formula; space group; system; theory; remark; result; measured
Y5C; R-3m, No. 166; -; r²SCAN; -; volume 28.4 Å³/atom; -
CrRuSbO7; Cc, No. 9; -; r2SCAN+U+rVV10; -; net moment 0.20 μB/atom; -
Ca2FeN3; C2/c; -; r²SCAN; -; energy of formation -0.75 eV/atom; -
CsAg2F6; P4/m, No. 83; -; r²SCAN; -; volume 17.8 Å³/atom; -
LaCoNi4; Cmmm, No. 65; -; r²SCAN; -; "density 8.42 g/cm³; energy above competing phases 35 meV/atom; cohesive energy 4.72 eV/atom; states at Fermi level 0.75 per eV per atom"; -
FeSi2P3; Imm2; (001) surface; PBEsol; -; surface energy 0.68 J/m2; -
Rb3SmSb2; Cmce, No. 64; -; r2SCAN+rVV10; -; energy of formation -0.74 eV/atom; -
BaCaSn2Sb4; Cm, No. 8; -; r²SCAN; -; net moment 0.00 μB/atom; -
Sr3Au2O4; Pmmn, No. 59; -; r²SCAN; -; energy of formation -1.88 eV/atom; -
CsMn2SbBr2; P222, No. 16; -; r²SCAN; -; volume 34.0 Å³/atom; -
Mn22CuB6; Fm-3m, No. 225; -; r²SCAN; -; energy of formation -0.16 eV/atom; -
Sb2O3; P21/m; no spin; r2SCAN+rVV10; -; energy of formation -1.37 eV/atom; Sb2O3 (phase not stated): formation enthalpy = -705.48 kJ/mol (298 K)
CoFe3In4O12; P63/mmc, No. 194; -; r2SCAN+U; -; "density 6.25 g/cm³; energy above competing phases 41 meV/atom"; -
LaCrO3; Imma; -; r2SCAN+U; -; net moment 0.00 μB/atom; -
PaBC; Cmcm; -; r²SCAN; -; "density 11.02 g/cm³; energy above competing phases -60 meV/atom; cohesive energy 7.44 eV/atom; states at Fermi level 0.38 per eV per atom"; -
Ni3Pd13Te2; C2/m; -; PBEsol; -; bulk modulus 184 GPa; -
Ni3SnO5; P21/m, No. 11; -; r2SCAN+U+rVV10; -; net moment 0.00 μB/atom; -
Ti3CrC; P-4m2, No. 115; -; r²SCAN; -; net moment 0.00 μB/atom; -
KTaS4; P1, No. 1; -; G₀W₀@r2SCAN; -; "least direct gap by G0W0 from r2SCAN 2.96 eV; excess of the least direct gap over the band gap by G0W0 from r2SCAN 0.03 eV"; -
Ni3Pd5Cu4; P4/mmm, No. 123; -; PBEsol; -; volume 12.5 Å³/atom; -
Hf3In2Ga; I4mm; -; r²SCAN; -; energy of formation -0.33 eV/atom; -
TiCo3; I4/mmm, No. 139; -; r²SCAN; -; energy of formation -0.13 eV/atom; -
MnTi2GeO6; R3; -; r2SCAN+U; -; net moment 0.00 μB/atom; -
NaMnAs; P4/nmm, No. 129; -; r2SCAN+rVV10; -; "largest atomic moment 3.93 μB; magnetisation 0.00 T; lead of parallel spins over the best other order -474 meV per magnetic atom"; ordered moment = 4.01 μB (for Mn, at 14 K, by neutron diffraction)
NiFe2Cl6; C2/m, No. 12; -; r2SCAN+U+rVV10; -; energy of formation -1.16 eV/atom; -
bismuth disulfide; Cmc21, No. 36; -; r2SCAN+rVV10; -; net moment 0.00 μB/atom; -
SrLaFeWO6; P21/m, No. 11; couplings: orders-hse06, transition: Néel, kelvin: 300; UppASD on a fit to orders in HSE06; -; Néel temperature that the spin dynamics takes 269 K; -
Ge2TeS6; P21; -; r2SCAN+rVV10; -; volume 25.4 Å³/atom; -
CaNi4O6; Cmcm, No. 63; -; r2SCAN+U; -; net moment 0.55 μB/atom; -
ZnScO2; P3, No. 143; -; r²SCAN; -; net moment 0.01 μB/atom; -
Lu2NiO4; P-1; -; r2SCAN+U; -; volume 12.6 Å³/atom; -
Cd3IrO6; R-3, No. 148; -; r²SCAN; the magnetic order is undecided; "largest atomic moment 1.04 μB; magnetisation 0.00 T"; -